Simulation summary

HgIn2Se2 (P-6m2) by r2SCAN+rVV10 → volume 31 Å3/atom
B2 Nb3 Si2 (Immm) by DFT (r2SCAN) → volume 13 Å3/atom
Ag2 Ga1 In1 O4 (P-3m1) by DFT (r2SCAN) → volume 13 Å3/atom
Fe1 O4 W1 (P2/c) by DFT (r2SCAN) → volume 12 Å3/atom [observed: volume 11.13 Å³/atom (diffraction)]
Cl1 In1 Sb2 Se4 (C2/m) by DFT (r2SCAN) → volume 28 Å3/atom
Fe1 O2 (I41/amd) by DFT (r2SCAN) → volume 11 Å3/atom [observed: Fe1 O2 (P1): volume 14.21 Å³/atom (diffraction)]
O8 Sn7 Zn1 (R3) by r2SCAN+rVV10 → volume 18 Å3/atom
Hf2TiO6 (P21/c) by DFT (r2SCAN) → volume 11 Å3/atom
O5 Sb1 V1 (C2/c) by r2SCAN+rVV10 → volume 13 Å3/atom
Co1 Fe1 Ni1 P4 Si2 (P-1) by DFT (r2SCAN) → volume 13 Å3/atom
Fe2PtO5 (C2/c) by r2SCAN+U → volume 11 Å3/atom
Cu1 Li1 O2 (P21/c) by r2SCAN+U+rVV10 → volume 9 Å3/atom